Computed values

According to HSEsol, Sn<sub>3</sub>Lu<sub>5</sub> in P6<sub>3</sub>/mcm, hexagonal has a mean atomic volume of 25.8 Å^3/atom. According to revPBE, strontium zirconate in Pnma, orthorhombic has a mean atomic volume of 14.4 Å^3/atom. As measured, SrZrO3 (Pnma) has a volume of 13.79 Å³/atom (diffraction). At the r2SCAN level, wurtzite-stannite copper cadmium germanium sulfide in Pmn2<sub>1</sub>, orthorhombic shows a mean atomic volume of 19.8 Å^3/atom. As measured, it has a volume of 19.85 Å³/atom (diffraction). At the optB86b-vdW level, tetragonal uranium disilicide shows a mean atomic volume of 17.9 Å^3/atom. In the lab, it shows a volume of 18.14 Å³/atom (diffraction). According to PET-OMat (a learned potential that was trained on PBE), at its own relaxed structure and not DFT's, Sn<sub>3</sub>Zr<sub>5</sub> in P6<sub>3</sub>/mcm, hexagonal has a mean atomic volume of 22.9 Å^3/atom. At the LAK level, δ-TiH2 in Fm-3m shows a mean atomic volume of 7.3 Å^3/atom. In experiments on it, the volume is 7.42 Å³/atom (diffraction). At the rVV10 level, NaBH4 in P42/nmc shows a mean atomic volume of 8.9 Å^3/atom. According to r2SCAN+rVV10, wurtzite-stannite CdLi<sub>2</sub>GeS<sub>4</sub> has a mean atomic volume of 21.0 Å^3/atom. Measurements on it find a volume of 21.10 Å³/atom (296 K, diffraction). According to PBE, VRu<sub>2</sub>Si in Fm-3m, cubic has a mean atomic volume of 13.1 Å^3/atom. According to revPBE+D3, beryllium aluminate in Pnma, orthorhombic has a mean atomic volume of 8.2 Å^3/atom. When it is measured, the volume is 8.14 Å³/atom (diffraction). At the r2SCANh level, MnP-type platinum monogermanide shows a mean atomic volume of 16.3 Å^3/atom. When it is measured, the volume is 16.14 Å³/atom (diffraction). At the revPBE+D3 level, cubic Mo<sub>4</sub>GaS<sub>8</sub> shows a mean atomic volume of 17.1 Å^3/atom. In the lab, it shows a volume of 17.77 Å³/atom (diffraction).